DFT results

crystal; space group; system; expt.; functional; remark; result
In4P3As; No. 166; -; -; r²SCAN; -; minimum optical phonon frequency ω_min at the Γ point (imaginary modes negative) 56.98 1/cm
Y3ZrO; Pm-3m; -; -; PBEsol; -; average volume per atom 21.8 Å³/atom
In4PAsSb2; No. 25; -; -; r²SCAN; -; "cell parameter a 4.448 angstrom; b 4.448 angstrom; lattice parameter c 12.52 angstrom; mass density 5.422 g/cm3; mean nearest-neighbour distance 2.698 angstrom"
Na4ZnAs2; No. 166; -2.4% biaxial strain in the (0001) plane, other dimensions held; -; PBEsol; without LO-TO splitting; highest phonon wavenumber at q = 0 (without LO–TO splitting) 337 1/cm
manganese monosilicide; No. 221; -; MnSi (P213): Debye temperature = 660 K (single crystal, from elastic constants, from measured low-temperature elastic constants); LDA; -; "C44 148.4 GPa; Poisson's ratio from the Hill-averaged bulk and shear moduli 0.289; vL (polycrystal) 8.056 km/s; polycrystalline transverse sound velocity 4.386 km/s; Debye temperature from elastic wave velocities 668.7 K"
Ru3As7P5; No. 1; -; -; mBEEF; doubtful; hole eff. mass (directional harmonic avg.) 0.524 m_e
tellurantimony (antimony telluride); -; +2.4% shear strain between [1-100] and [11-20]; -; r2SCAN+D3(BJ); -; minimum optical phonon frequency ω_min at the Γ point (imaginary modes negative) 46.87 1/cm
Sc3YAl2N6; No. 164; -; -; vdW-DF2; -; electron effective mass m* 0.38 m_e
Ge2Sb2O; Cmc21; -; -; LDA; doubtful: it relaxed to a cell whose proportions differ from the given one's by over 8%; formation enthalpy -0.31 eV per atom
Lu3RhNi2; No. 123; on the lattice of Sc3RhNi2; -; HSE12s; -; minimum optical phonon frequency ω_min at the Γ point (imaginary modes negative) 67.03 1/cm
InY2AlN4; No. 82; -; -; r²SCAN; -; average volume per atom 15.3 Å³/atom
WAl; No. 227; -; -; SevenNet-0 (machine-learned potential); without LO-TO splitting; highest phonon wavenumber at q = 0 (without LO–TO splitting) 264 1/cm